Calculated properties

Sc₂O₃ (space group Pbcn, orthorhombic) / LDA / volume per atom 10.8 Å³ per atom; vs experimental value: Sc2O3 (Ia-3): volume 11.89 Å³/atom (296 K, diffraction)
orthorhombic perovskite InBiO₃ (space group Pna2₁, orthorhombic) / GGA-PBEsol / median energy of optical excitations 5.660 eV
PdTe (space group Fm-3m) / HSEsol / density of states within about 0.2 eV of the Fermi energy 0.474 states/eV per atom / average electron speed at the Fermi level 12.07 10⁵ m/s / ΔE relative to P63/mmc 90.73 meV per atom
C₇H₆ClNO₂ (space group P1̄, triclinic), at 1.5 GPa / r²SCAN+D3(BJ) (remark: doubtful: the cell isn't fully relaxed) / volume per atom 9.3 Å³ per atom; vs experimental value: C7H6ClNO2 (P-1) at ambient pressure: volume 10.99 Å³/atom (293 K, diffraction)
InCsAs (space group C2/m, monoclinic) / HSE (remark: doubtful) / hole conductivity effective mass (directional harmonic mean) 1.568 m0
Ni₃Pd₃GeSi₅ (space group P4mm, tetragonal), -3.6% uniaxial strain along [110] / r²SCAN+rVV10 / calculated band gap Eg 0.00 eV
HfZrS2Te2, sheet, +0.5% uniaxial strain in its plane, at right angles to a shortest lattice vector / r²SCAN / lateral strain ε_lat (in-plane) -0.091 %
U₃Si (space group I4/mcm, tetragonal), +1.6% biaxial strain in the (100) plane / HSE / volume per atom 19.0 Å³ per atom; vs experimental value: unstrained U3Si (I4/mcm): volume 19.77 Å³/atom (diffraction)
Sr₄Se₃ (space group R3̄m, rhombohedral) / r²SCAN / K0 34 GPa
C₁₈H₁₀I₂O₂S₂ (space group P2₁/c, monoclinic) / r²SCAN+D3(BJ) / formation energy per atom -0.11 eV per atom
Al₈N₂AsP₃Sb₂ (space group C2, monoclinic) / GW (G0W0 from HSE06) / calculated minimum direct band gap 1.812 eV / median energy of optical excitations 5.331 eV
Pd₅S (space group C2/m, monoclinic) / mBEEF / density of states within about 0.2 eV of the Fermi energy 0.745 states/eV per atom
Al₂CuCo₂IrMn₂ (space group Fmm2, orthorhombic) / r²SCAN / density of states within about 0.4 eV of the Fermi energy 0.343 states/eV per atom / spin polarization near the Fermi level 26.99 % / highest spin moment of any atom 3.427 Bohr magnetons
IrFe₅ (space group P4/mmm, tetragonal) / PBEsol+SOC / density of states within about 0.2 eV of the Fermi energy 1.054 states/eV per atom / highest spin moment of any atom 2.259 Bohr magnetons / maximum absolute local orbital moment 0.056 Bohr magnetons
TaLaMg₂O₆ (space group R3̄, rhombohedral), +3% uniaxial strain along [11-20], other dimensions held / AM05 (remark: doubtful) / hole conductivity effective mass (directional harmonic mean) 2.580 m0
Ti2TaMo5 (space group P42/mmc) / GGA-PBEsol / volume per atom 15.5 Å³ per atom